| Crystal | Symmetry | Case | Functional | Cell volume per atom [Å3/atom] | measured |
|---|---|---|---|---|---|
| MnZr$_6$I$_{12}$ | R$\bar{3}$ | - | r2SCAN+U+rVV10 | 33.6 | - |
| sodium lanthanum titanate | Imma | - | PBE | 13.3 | - |
| LiInSn | P6$_3$mc | - | r2SCAN | 24.8 | LiInSn (F-43m): volume = 24.80 Å³/atom (diffraction) |
| RbBaTaS$_4$ | Pnma | - | HSEsol | 28.9 | - |
| Na2ThS3 | P-3m1 | - | r2SCAN+rVV10 | 20.4 | - |
| La$_3$Pd$_3$GaP$_2$ | P6$_3$/mmc | - | r2SCAN | 21.9 | - |
| Li4Ti3O8 | F222 | - | r2SCAN+U | 9.4 | - |
| ReBrCl$_3$ | Immm | - | r2SCAN+rVV10 | 23.7 | - |
| orthorhombic NaCo2O4 | Pmm2, orthorhombic | - | r2SCAN+U | 10.7 | - |
| Na$_2$H$_2$F$_3$(HF$_2$) | Amm2 | - | HSE06 | 11.8 | - |
| Mn$_2$TeSe | R3m | - | r2SCAN | 27.9 | - |
| CsBaCl$_3$ | P4/nmm | - | r2SCAN+rVV10 | 32.9 | - |
| Y$_2$CSe | R$\bar{3}$m | - | r2SCAN+rVV10 | 20.0 | - |
| TlPb$_2$Te$_4$ | P$\bar{3}$m1 | - | r2SCAN+rVV10 | 34.1 | - |
| LiYS2 | R-3m | - | r2SCAN+rVV10 | 20.1 | - |
| niobium monosulfide | Pnma | spin-restricted | r2SCAN | 16.0 | NbS (P-6m2): volume = 15.55 Å³/atom (diffraction) |
| K$_3$Tb(PO$_4$)$_2$ | P2$_1$/m | - | r2SCAN | 13.9 | volume = 14.01 Å³/atom (293 K, diffraction) |
| Ba7O4I6 | Cm | - | r2SCAN+rVV10 | 34.8 | - |
| Ni2AlSi | Pmc21 | - | r2SCAN | 12.3 | - |
| CsNaTiO3 | Cmcm | - | HSE06 | 16.0 | - |
| Mn$_2$O(OH)Br$_2$ | Pm | - | r2SCAN+rVV10 | 16.3 | - |
| SrCaTiO$_4$ | Cmcm | - | r2SCAN | 15.2 | - |
| Co$_3$O$_3$(OH) | Pm | - | r2SCAN+U | 9.4 | - |
| Pb$_4$SbF$_{11}$ | I4 | - | r2SCAN | 16.9 | - |